| Crystal | Symmetry | System | Method | Ionization potential [eV] | observed |
|---|---|---|---|---|---|
| Zn3SeTe2 | P3m1 | (11-20) surface, 8.5 Å film | PBE | 5.37 | - |
| AlTaO₄ (aluminum tantalate) | C2/m | (1 1 0) surface plane, slab thickness = 10.9 Å | LDA | 7.29 | - |
| Al2S3 | R-3c | (0001) surface, 8.2 Å film | PBE0@PBE | 8.04 | - |
| tellurobismuthite (bismuth telluride) | - | isolated sheet, N = 2 layers | PBEsol | 5.15 | Bi2Te3 (R-3m): ionisation energy 5.3 eV (photoemission threshold) |
| GeC (germanium carbide) | P6₃/mmc | isolated sheet, 1L nanosheet | LDA | 5.12 | - |
| SnF4 | I4/mmm | sheet, 1 layer | HSE06@PBE | 12.55 | - |
| wurtzite indium phosphide | - | (101̄0) surface plane, slab thickness = 14.6 Å | HSE06@PBE | 5.53 | InP (F-43m): ionisation energy 5.7 eV (photoemission threshold) |
| Pb2SSe | P4/nmm | (100) surface, 6.4 Å film | HSE06@PBE | 4.76 | - |
| ordered ZnS₀.₅Se₀.₅ | R3m | (112̄0) surface plane, slab thickness = 3.9 Å | LDA | 6.07 | - |
| ZrSnS₄ | P2/m | isolated sheet, N = 2 layers | PBE+D3(BJ) | 6.56 | - |
| WS2 | P63/mmc | sheet, 1 layer | optB88-vdW | 5.96 | WS2 (R3m): ionisation energy 5.74 eV (film, 1 layer) |
| WRuO4 | P-421m | (001) surface, 5.7 Å film | PBEsol | 5.29 | - |